According to DFT-LDA, trippkeite (copper(II) metaarsenite) has a lattice constant a of 8.430 Å and a lattice constant c of 5.506 Å. Measurements on it find a = 8.592, c = 5.573 Å (tetragonal trippkeite (schafarzikite type), crystal structure determination).

According to LAK, h-terbium indate has a volume of 14.5 Å³/atom. As measured, it has a volume of 14.14 Å³/atom (273 K, diffraction).

At the vdW-DF-cx level, α-tungsten monoboride shows a bulk modulus of 356 GPa. When it is measured, the bulk modulus is 381 GPa (powder, radial X-ray diffraction in a diamond anvil cell to 36 GPa).

According to revPBE+D3, RuO2 in Pa-3 has a lattice constant a of 4.853 Å. In the lab, RuO2 (Pa-3) shows a = 4.859 Å (time-of-flight neutron powder diffraction).

According to HISS, hexagonal La2O2S in P-3m1 (on the r2SCAN structure) has a calculated least direct gap of 4.89 eV.

According to HSEsol, cobalt niobate (CoNb2O6) in Pbcn has a magnetic moment of 0.33 μB/atom.

According to revTPSS, MnV2O4 in Fd-3m has a volume of 10.8 Å³/atom. Measurements on it find a volume of 11.04 Å³/atom (diffraction).

According to r2SCAN meta-GGA, lithium triniobate (LiNb3O8) in P21/c has a static dielectric constant of 34.3. In experiments on it, the static permittivity is 34.

According to optB86b-vdW, γ′-Fe4N in Pm-3m has a magnetic moment of 1.94 μB/atom. As measured, it has a saturation moment per atom of 1.8 μB (approximate, magnetometer).

According to revTPSS, alpha-quartz-type GaAsO4 in P3121 has a lattice constant a of 5.063 Å and a lattice constant c of 11.580 Å. As measured, it has a = 4.997, c = 11.386 Å (experimental value quoted from Cambon et al.).

At the r²SCAN+D3 level, cubic perovskite cesium calcium chloride in Pm-3m shows a lattice constant a of 5.377 Å. Experimentally, it has a = 5.399 Å (cubic perovskite, 260 K, neutron powder diffraction).

At the HSE06 hybrid DFT level, niobium pentabromide (NbBr5) in P-1 shows a volume of 39.8 Å³/atom. When it is measured, the volume is 30.28 Å³/atom (215 K, diffraction).

According to DFT (PBE), pyrochlore Sn2Ta2O7 has a lattice constant a of 10.719 Å. Experiment gives Sn2Ta2O7 (Fd-3m) a = 10.48 Å (pyrochlore).

According to revPBE+D3, UO in Fm-3m has a spin moment of U of 1.53 μB.

At the r²SCAN+D3 level, K3SbS4 in Cmc21 shows a calculated band gap of 2.70 eV.

According to HSEsol, Ru2TiGe in Fm-3m has a formation energy of -1.00 eV/atom.

According to HSE06 hybrid DFT, BaGa2Si2O8 in C2/c has a calculated least direct gap of 6.00 eV.

According to r²SCAN+rVV10, La3Ni in Pnma has a volume of 29.4 Å³/atom.

At the r²SCAN with independent particles and r²SCAN's gap level, rock-salt strontium oxide in Fm-3m (single point on the r2SCAN geometry) shows an electronic permittivity of 3.58. Experimentally, it has an electronic permittivity of 3.3 (square of refractive index).

According to r2SCAN meta-GGA, trirutile-type nickel tantalate has a formation energy of -2.69 eV/atom.

At the DFT-LDA level, tetragonal bismuth oxychloride shows a volume of 17.7 Å³/atom. In experiments on BiOCl (P4/nmm), the volume is 18.52 Å³/atom (diffraction).

According to BEEF-vdW, TbVO4 in I41/amd has a bulk modulus of 119 GPa. Measurements on it find a bulk modulus of 122 GPa (zircon, powder, 300 K, high-pressure synchrotron XRD).

At the rev-vdW-DF2 level, AlB2-type zirconium diboride shows a lattice constant a of 3.164 Å and a lattice constant c of 3.538 Å. Experiment gives it a = 3.169, c = 3.53 Å.

According to PBE+D3, Sr5Nb4O15 in P-3c1 has an electronic permittivity of 4.87.

According to RPBE, Y5Sn3 in P63/mcm has a lattice constant a of 9.052 Å and a lattice constant c of 6.650 Å. When it is measured, a = 8.902, c = 6.536 Å (diffraction).

At the SCAN level, fcc rhodium shows a bulk modulus of 294 GPa. Measurements on it find a bulk modulus of 269 GPa.

According to RPBE, α-germanium selenide in Pnma (remark: it relaxed far from the starting structure) has an electronic permittivity of 6.26.

At the PBE+U level, orthorhombic holmium orthoferrite (remark: 4f levels left out) shows a calculated least direct gap of 2.12 eV. In experiments on HoFeO3 (Pnma), the optical gap is 2.07 eV (taking the gap as direct, at room temperature, from a Tauc plot of absorbance, on a polycrystal).

According to PBE0, Li2TiGeO5 in P4/nmm has a calculated band gap of 6.38 eV.

At the r²SCAN-L level, cubic Laves phase HfCo2 shows a volume of 13.9 Å³/atom. Measurements on it find a volume of 13.68 Å³/atom (diffraction).

At the revTPSS level, B2 ruthenium aluminide in Pm-3m shows a lattice constant a of 2.979 Å. In the lab, it shows a = 2.992 Å (quoted from Fleischer et al.).

At the PBE+U level, spinel zinc ferrite shows a highest phonon at Γ with LO-TO splitting of 612 cm⁻¹.